Q: What does PBEsol give for Mo4RuCo [R-3m]?
A: The volume per atom is 15.9 Å³/atom.

Task: estimate the LDA result for B6N5P [P-62m].
Answer: volume per atom 9.7 Å³/atom

Q: What does PBEsol+D3(BJ) give for rutile GeO2 [P42/mnm]?
A: The volume per atom is 9.4 Å³/atom.
When it is measured, the volume is 9.22 Å³/atom (diffraction).

Task: estimate the RPBE result for cubic magnesium fluorozirconate.
Answer: volume per atom 17.1 Å³/atom

Q: What does SevenNet-l3i5 (machine-learned potential) give for TiCoSi4 [Amm2]?
A: The volume per atom is 13.3 Å³/atom.

Task: estimate the revPBE result for Li2HfWO6 [P4/m].
Answer: volume per atom 12.0 Å³/atom

Q: What does Stillinger-Weber (force field) give for CdZnSSe [Pmm2] (under biaxial strain of +1% in the (010) plane)?
A: The volume per atom is 24.1 Å³/atom.

Task: estimate the PBEsol result for Nb7Pt6 [R-3m].
Answer: volume per atom 16.5 Å³/atom

Task: estimate the SevenNet-0 (machine-learned potential) result for CGe2Si5 [R3m].
Answer: volume per atom 18.0 Å³/atom

Task: estimate the PBE+U result for Ni4Mn3SnO12 [Im-3].
Answer: volume per atom 10.0 Å³/atom

Q: What does PBE+D3(BJ) give for 1T-hafnium disulphide?
A: The volume per atom is 21.6 Å³/atom.

Q: What does PBEsol give for Ti3SnO4 [Imm2]?
A: The volume per atom is 11.3 Å³/atom.

Task: estimate the MACE-MPA-0 (machine-learned potential) result for Mg4As2O9 [P-3c1] (P-3c1 order with 67% unlike pairs).
Answer: volume per atom 10.2 Å³/atom

Task: estimate the PBEsol result for InGa5As6 [R3].
Answer: volume per atom 23.5 Å³/atom

Q: What does PET-OMAD-S (machine-learned potential) give for ScGa3O6 [Cm]?
A: The volume per atom is 10.6 Å³/atom.

Task: estimate the vdW-DF-cx result for InGaS2 [P-6m2].
Answer: volume per atom 23.9 Å³/atom